## orthorhombic C₄H₁₂Si (space group #62), under 4 GPa
HSE06+D3 results
calculated band gap: 7.9 eV

## AuCu2GaTe4 (space group Amm2)
HSE results
calculated band gap: 0.0 eV

## monoclinic Hg₃MgSeSTe₂ (space group #8)
LDA results
calculated band gap: 0.0 eV

## orthorhombic Al₅Cu₆Ta (space group #65), biaxial ε∥ = +0.8%, (001) plane
r2SCAN+SOC results
calculated band gap: 0.0 eV

## monoclinic Sc₄GeSe₃ (space group #13)
OFR2 results
calculated band gap: 0.0 eV

## trigonal MnS₂ (space group #164), biaxial ε∥ = +2.4%, (0001) plane
rev-vdW-DF2+SOC results
calculated band gap: 0.0 eV
observed: unstrained MnS2 (Pa-3): band gap 2.0 eV (approximate value quoted from Zhou et al.)

## orthorhombic SnCaN₂ (space group #59), with the lattice vectors of CaTiN₂
HSE results
calculated band gap: 1.9 eV
observed: unstrained SnCaN2 (R-3m): band gap 2.3 eV (UV-vis diffuse reflectance)

## hexagonal ZnLaSi (space group #187)
LDA results
calculated band gap: 0.0 eV

## hexagonal IrCoTa (space group #194)
LDA results
calculated band gap: 0.0 eV

## 21R-SiC, +2.25% [11̄00]/[112̄0] shear strain
r²SCAN results
calculated band gap: 2.0 eV
observed: unstrained SiC (21R, R3m): band gap 2.86 eV (4.2 K, indirect, exciton gap (exciton binding energy not added))

## tetragonal CuKH₃ (space group #139)
WC results
calculated band gap: 0.0 eV

## Pb4Cd2Te5Se (space group C2/m), -3% biaxial strain in the (001) plane
r2SCAN-L results
calculated band gap: 0.2 eV

## trigonal Cd₂Cr₄CAs (space group #164)
r²SCAN results
remark: not the ground state; doubtful
calculated band gap: 0.0 eV

## triclinic Au₂SnH₈ (space group #2), +1.6% [100] uniaxial strain
HSE06+D3(BJ) results
calculated band gap: 0.0 eV

## HfRuGe (space group Ima2)
HSE results
calculated band gap: 0.0 eV

## trigonal Zn₂Cu₂Sr₃As₄ (space group #164), biaxial ε∥ = +2.4%, (0001) plane
HSE results
remark: doubtful
calculated band gap: 0.4 eV

## rhombohedral CdNaF₃ (space group #161), with the lattice vectors of NaHgF₃
r²SCAN results
calculated band gap: 4.1 eV

## KLaO2 (space group P63/mmc), on the lattice of KYO2
GW (G0W0@PBE) results
calculated band gap: 4.8 eV

## Ta2Se8ICl (space group P1), on the lattice of Ta2Te8ICl
rev-vdW-DF2 results
calculated band gap: 0.0 eV

## orthorhombic Al₃InPAs₃ (space group #25), -0.8% [001] uniaxial strain
AK13 results
calculated band gap: 2.5 eV

## KTlCl4 (space group I41/a), +3% biaxial strain in the (100) plane
HSE12 results
calculated band gap: 4.2 eV

## rhombohedral MgSmPO (space group #166)
GGA-PBEsol results
calculated band gap: 0.0 eV

## Li10Zn4O9 (space group P42/nmc), +0.5% biaxial strain in the (001) plane
HSE results
calculated band gap: 4.1 eV

## wurtzite GaP, +1.5% [11̄00]/[0001] shear strain
LDA results
calculated band gap: 1.3 eV
observed: GaP (P63mc): band gap 2.19 eV (nanostructure, film, 10 K, photoluminescence excitation)